## MgGeBr$_5$Cl, nanosheet
HSE06@PBE results
calculated band gap: 2.8 eV

## Ga$_2$Ag$_3$Au$_3$ (P-6m2, no. 187), constrained to the Au$_3$Ag$_3$Sn$_2$ lattice
LDA results
calculated band gap: 0.0 eV

## HgB$_2$CGe (Pmn2$_1$, no. 31)
RPBE results
calculated band gap: 0.0 eV

## HgBa2CuO4 (P4/mmm)
PBE+D3 results
calculated band gap: 0.0 eV

## B4N3As (Imm2), on the lattice of B4N3P
LDA results
calculated band gap: 0.2 eV

## AlInCu$_2$O$_4$ (P-3m1, no. 164)
LDA results
calculated band gap: 0.6 eV

## SrTiO$_3$ (strontium titanium oxide) (P6$_3$/mmc, no. 194)
HSE06 results
calculated band gap: 3.3 eV
expt.: SrTiO3 (Pm-3m): band gap = 3.2 eV (powder, photoelectrochemical photocurrent spectrum)

## HgZnBiBr (P3m1)
LDA results
calculated band gap: 0.0 eV

## ordered InSb$_{0.6}$As$_{0.4}$ (I-4m2, no. 119)
SCAN results
calculated band gap: 0.0 eV
expt.: InSb0.6As0.4 (alloy, F-43m): optical gap = 0.1 eV (298 K, approximate composition of gap minimum; may be raised by Moss-Burstein shift, optical absorption)

## LiFeNO4 (Pnma)
HSE06 results
remark: not the ground state
calculated band gap: 3.7 eV

## ordered Hf$_{0.6}$Zr$_{0.4}$C (R-3m, no. 166), [0001]–[1-100] shear strain: +5.4%
PBE results
calculated band gap: 0.0 eV

## MoWS$_2$Se$_2$ (P-6m2, no. 187), -3% (0001) biaxial strain
HSE06@PBE results
calculated band gap: 1.3 eV
expt.: MoWS2Se2 (alloy, P63/mmc): optical gap = 1.74 eV (nanostructure, UV-Vis absorbance)

## Cd$_2$AsCl (P3m1, no. 156), +2% (0001) biaxial strain
B3LYP results
calculated band gap: 0.0 eV

## HfSnS2Se2 (P3m1), +1.5% biaxial strain in the (0001) plane
GW (G₀W₀@PBE) results
calculated band gap: 1.2 eV

## NiPS$_3$ (nickel hexathiohypodiphosphate) (C2/m, no. 12), +1.5% (001) biaxial strain
r²SCAN0 results
calculated band gap: 4.1 eV
expt.: unstrained NiPS3 (monoclinic, C2/m): band gap = 1.6 eV (approximate)

## Ga$_2$In$_3$AsSb$_4$ (R3m, no. 160), -2.4% (0001) biaxial strain
vdW-DF-cx results
calculated band gap: 0.0 eV

## BaPbZr2O6 (P4mm)
r²SCAN0 results
calculated band gap: 5.5 eV

## Sn$_2$HfTe$_3$S$_2$Se, nanosheet, strained +1% along both in-plane axes
r2SCAN results
calculated band gap: 0.0 eV

## SbI$_4$ (Imma, no. 74)
PBEsol+D3(BJ) results
calculated band gap: 0.0 eV

## AlB$_5$N$_6$ (Cm, no. 8), +1.6% (001) biaxial strain
GFN1-xTB (tight binding) results
calculated band gap: 3.3 eV

## SnSi$_5$C$_6$ (P3m1, no. 156)
revPBE+D3(BJ) results
calculated band gap: 1.0 eV

## AlY$_2$N$_3$ (C2/m, no. 12)
HSEsol results
calculated band gap: 1.5 eV

## Co$_3$Hf$_3$GeSi$_2$ (P-6, no. 174), constrained to the Ti$_3$Co$_3$GeSi$_2$ lattice
LDA results
calculated band gap: 0.0 eV

## TaWCr2P4 (Amm2, no. 38), sheared by +2.25% between the [100] and [010] axes
PBEsol results
calculated band gap: 0.0 eV